DFT results

alpha-V2O5 [Pmmn], Li substituting for V, 1 in 8 / DSH / calculated widest gap near the Fermi level 4.538 eV / calculated gap between filled and empty levels 4.538 eV / net spin moment of the cell 2 μB / largest spin moment on one atom 0.975 μB; vs expt.: undoped V2O5 (Pmmn): band gap = 2.23 eV
hexagonal GaInO3, Sc on the Ga site, sublattice concentration 1/6 / r²SCAN+rVV10 / calculated widest gap near the Fermi level 2.414 eV / calculated gap between filled and empty levels 2.414 eV; vs expt.: undoped GaInO3 (β-Ga2O3 type, C2/m): band gap = 3.3 eV (approximate)
In6Se5S [P3m1] / HSE06+D3(BJ) / calculated widest gap near the Fermi level 1.191 eV / calculated gap between filled and empty levels 1.191 eV
WMn3O6 [R3], Ag on the Mn site (site 2 of 3), sublattice concentration 1/12 / r²SCAN+rVV10 / calculated widest gap near the Fermi level 1.030 eV / calculated gap between filled and empty levels 0.000 eV
ordered Mg0.25Zn0.75O [Cmcm], neutral O vacancy defect (site 1 of 2), 32-atom supercell / HSE06 / calculated widest gap near the Fermi level 3.040 eV / calculated gap between filled and empty levels 3.040 eV; vs expt.: Mg0.25Zn0.75O (alloy, P63mc): band gap = 3.83 eV (film, optical absorption)
ordered MoSe1.25Te0.75 [Pm], S on the Te site (site 2 of 3), sublattice concentration 1/6 / HSE06+D3(BJ) / calculated widest gap near the Fermi level 1.237 eV / calculated gap between filled and empty levels 1.237 eV
tetragonal WCaO4, Zr on the Ca site, doped with 12.5% zirconium / HSE06 / calculated widest gap near the Fermi level 3.684 eV / calculated gap between filled and empty levels 1.402 eV / net spin moment of the cell 2 μB / largest spin moment on one atom 0.425 μB
LuFr3F6 [I4/m], neutral Fr vacancy defect (6-fold site), 30-atom supercell / RS-DDH (remark: doubtful: the run may have ended in a false, metastable or unconverged electronic or spin state) / calculated widest gap near the Fermi level 8.482 eV / calculated gap between filled and empty levels 0.000 eV / largest spin moment on one atom 0.067 μB